PET-OMat-S (machine-learned potential) gives rhombohedral Ni$_2$O$_6$RuTa in R3 an atomic volume of 10.9 Å³/atom.
DFT-LDA gives trigonal Ge$_2$SbScTe$_5$ in P3m1 (under 3 GPa pressure) an atomic volume of 26.7 Å³/atom.
GGA-PBEsol gives monoclinic As$_4$GaIn$_5$N$_2$ in Cm ((010) plane strained biaxially by -2%) an atomic volume of 22.1 Å³/atom.
GGA-PBEsol gives tetragonal Hg$_3$Mg$_2$Te$_5$ in I$\bar{4}$m2 ((001) plane strained biaxially by +1.6%) an atomic volume of 34.4 Å³/atom.
r²SCAN predicts that Zn2Pb2SnSe5 in I4/mmm (at 4 GPa) has an atomic volume of 23.5 Å³/atom.
Measurements on C38H40Cl6N6O2S2 (P-1) at ambient pressure find a volume of 11.05 Å³/atom (173 K, diffraction). rVV10 predicts that triclinic C$_{38}$H$_{40}$Cl$_6$N$_6$O$_2$S$_2$ in P$\bar{1}$ (under 2 GPa pressure) has an atomic volume of 9.5 Å³/atom.
rev-vdW-DF2 predicts that monoclinic Br$_2$GeI in C2/m (under 3 GPa pressure) has an atomic volume of 30.9 Å³/atom.
GGA-PBEsol gives monoclinic Ga$_2$Ru$_8$TaZr$_5$ in P2/m ((100) plane strained biaxially by +0.8%) an atomic volume of 16.0 Å³/atom.
r²SCAN gives Ge4SnSTe4 in R-3m (at 2 GPa) an atomic volume of 25.2 Å³/atom.
GGA-PBEsol predicts that orthorhombic C$_4$Si$_3$Zr in Amm2 has an atomic volume of 11.8 Å³/atom.
SOGGA gives SmLa2O4Cl in P4/mmm an atomic volume of 17.9 Å³/atom.
PET-MAD-S 1.6 (machine-learned potential) predicts that cubic Cs$_3$F$_4$Rb in Im$\bar{3}$m has an atomic volume of 23.1 Å³/atom.
HSE predicts that orthorhombic Ba$_4$BiO$_8$Y in Cmmm has an atomic volume of 17.6 Å³/atom.
vdW-DF2 predicts that hexagonal B$_2$InN$_3$ in P6$_3$/m (under 3 GPa pressure) has an atomic volume of 11.5 Å³/atom.
DFT-LDA predicts that trigonal Al$_3$SSe$_2$ in P3m1 (under 3 GPa pressure) has an atomic volume of 21.6 Å³/atom.
WC gives orthorhombic CdPt$_5$ in Cmmm an atomic volume of 15.7 Å³/atom.
HSE12 gives NbMnPd6 in P4/mmm (at 10 GPa) an atomic volume of 14.4 Å³/atom.
r2SCAN+D3(BJ) gives orthorhombic Se$_5$Ti in Cmcm ((010) plane strained biaxially by +1.2%) an atomic volume of 24.6 Å³/atom.
r2SCAN+rVV10 gives monoclinic MoPt$_2$S$_6$ in C2/m an atomic volume of 19.1 Å³/atom.
HSE predicts that tetragonal AsAu$_2$GaSe$_4$ in I$\bar{4}$ has an atomic volume of 26.0 Å³/atom.
GGA-PBEsol predicts that trigonal Co$_2$IrSi$_4$W$_2$ in P3m1 has an atomic volume of 14.5 Å³/atom.
When InS (Pnnm) is measured, the volume is 23.29 Å³/atom (diffraction). r2SCAN+D3(BJ) predicts that trigonal InS in P$\bar{3}$m1 has an atomic volume of 26.4 Å³/atom.
r²SCAN gives cubic Cu$_3$LaO$_4$ in Pm$\bar{3}$n (under 8 GPa pressure) an atomic volume of 11.3 Å³/atom.
r²SCAN predicts that trigonal Ti$_4$W$_5$ in P$\bar{3}$m1 ((10$\bar{1}$0) plane strained biaxially by +2%) has an atomic volume of 16.3 Å³/atom.